Computed values

Task: estimate the r2SCAN result for ZrCuGeP in No. 129.
Answer: average volume per atom 15.7 Å3/atom

Q: What does RPA@PBEsol give for vanadium ditelluride in No. 164 (remark: doubtful: it includes the strain energy of another functional's geometry)?
A: The formation enthalpy is -0.40 eV/atom.

Q: What does r2SCAN give for In3Ga3P4As2 in No. 21 ((2,2) superlattice)?
A: The average volume per atom is 23.7 Å3/atom.

Task: estimate the PET-OMat-S (machine-learned potential) result for WAl5 in P6322.
Answer: average volume per atom 15.4 Å3/atom

Q: What does HSEsol+SOC give for Ba2Mg4Au2ZnCd in No. 99 ((1,1) superlattice)?
A: The theoretical band gap is 0.00 eV.

Task: estimate the r2SCAN result for SrCaO2 in No. 166 ((2,2) superlattice).
Answer: formation enthalpy -3.10 eV/atom

Q: What does r2SCAN give for CaF2-type platinum dialuminide?
A: The average volume per atom is 17.2 Å3/atom.
In the lab, it shows a volume of 17.20 Å³/atom (diffraction).

Task: estimate the rev-vdW-DF2 result for orthorhombic silicon disulfide (remark: doubtful: it relaxed to a cell whose proportions differ from the given one's by over 8%).
Answer: theoretical band gap 2.55 eV

Task: estimate the MACE-MPA-0 (machine-learned potential) result for VIr3 in No. 221.
Answer: formation enthalpy -0.47 eV/atom

Task: estimate the PBEsol result for HfTiFe8Zn2 in No. 115 ((1,1) superlattice) (remark: doubtful).
Answer: net spin moment 0.96 μB per atom

Task: estimate the rSCAN result for C11b Cr2Al in I4/mmm (remark: doubtful: it includes the strain energy of another functional's geometry).
Answer: formation enthalpy 0.02 eV/atom
In experiments on it, the formation enthalpy is -32.7 kJ/mol (C11).

Task: estimate the vdW-DF-cx result for Hf2Zr2C in P4/mmm (1 + 1 superlattice).
Answer: density of states within about 0.4 eV of the Fermi energy 1.083 states/eV per atom

Q: What does LDA give for Hf2Ti2Fe3Ir in No. 99 ((2,2) superlattice) (remark: doubtful: the cells may be in different spin or electronic states, so their differences needn't come from the stated change)?
A: The density of states within about 0.4 eV of the Fermi energy is 0.739 states/eV per atom and the largest atomic spin magnetic moment is 0.000 μ_B.

Q: What does PBEsol give for Rb2SrCaP2 in No. 115?
A: The formation enthalpy is -0.74 eV/atom.

Task: estimate the AM05 result for Ta2Zn3Pt3 in No. 26 ((2,2) superlattice) (remark: doubtful: it includes the strain energy of another functional's geometry).
Answer: formation enthalpy -0.31 eV/atom

Task: estimate the PBEsol result for Y2Hf4C3N3 in No. 10 ((1,1) superlattice).
Answer: average volume per atom 12.7 Å3/atom

Q: What does r2SCAN give for Li4CaPbP2H2 in No. 12 ((2,2) superlattice)?
A: The crystal density is 3.606 g cm⁻³, the mean nearest-neighbour distance is 2.133 Å, the a is 10.77 Å, the b is 3.958 Å, the c lattice constant is 14.65 Å and the angle β between the conventional lattice vectors a and c is 91.05 °.

Q: What does PBEsol give for Sr2MnZnO2SeS in P3m1 (1 + 1 superlattice)?
A: The formation enthalpy is -1.78 eV/atom.

Task: estimate the sX-LDA result for SrHgBi in No. 186.
Answer: theoretical band gap 0.00 eV

Task: estimate the PBEsol result for Ag2ScAlO4 in No. 13 ((2,2) superlattice).
Answer: average volume per atom 12.2 Å3/atom

Q: What does PBEsol give for Ir2NiPtCu6 in No. 6?
A: The density of states within about 0.4 eV of the Fermi energy is 0.734 states/eV per atom.

Q: What does r2SCAN give for LiIr2Sn2 in No. 59?
A: The density of states within about 0.4 eV of the Fermi energy is 0.381 states/eV per atom.

Q: What does MACE-MPA-0 (machine-learned potential) give for CuNiZn2Ge in No. 10 ((1,1) superlattice)?
A: The bulk elastic modulus is 103 GPa.

Q: What does PET-OMat-S (machine-learned potential) give for YPt2Ge in No. 194?
A: The formation enthalpy is -0.98 eV/atom.

Task: estimate the r2SCAN result for RhLiZnGa in Pm (1 + 1 superlattice).
Answer: crystal density 7.427 g cm⁻³, mean nearest-neighbour distance 2.477 Å, a 4.937 Å, b 4.201 Å, c lattice constant 5.320 Å and angle β between the conventional lattice vectors a and c 96.94 °

Q: What does HSE06 give for BaZnBiH in No. 156?
A: The average volume per atom is 24.7 Å3/atom.

Task: estimate the LDA result for Mg3ZnSeSTe2 in No. 6 ((2,2) superlattice) (remark: doubtful: it includes the strain energy of another functional's geometry).
Answer: formation enthalpy -0.92 eV/atom

Task: estimate the r2SCAN-L result for PtInSi in No. 129.
Answer: density of states within about 0.4 eV of the Fermi energy 0.336 states/eV per atom

Q: What does MACE-MPA-0 (machine-learned potential) give for NbMoAs4 in No. 10 ((1,1) superlattice)?
A: The Hill shear modulus is 84.40 GPa, the Young's modulus E in the Hill approximation is 213.8 GPa, the Poisson's ratio νH in the Hill approximation is 0.267, the polycrystalline longitudinal sound velocity is 5.867 km s⁻¹, the transverse sound velocity vt of the polycrystalline aggregate is 3.310 km s⁻¹ and the elastic Debye temperature θD is 421.8 K.

Q: What does PBEsol give for LiLa2AuO2TeS in No. 25 ((1,1) superlattice)?
A: The average volume per atom is 19.1 Å3/atom.

Q: What does LDA give for Ti2Ni3CuGa2 in No. 156?
A: The theoretical band gap is 0.00 eV.

Q: What does PBEsol give for Zn2SSe in No. 122?
A: The average volume per atom is 20.7 Å3/atom.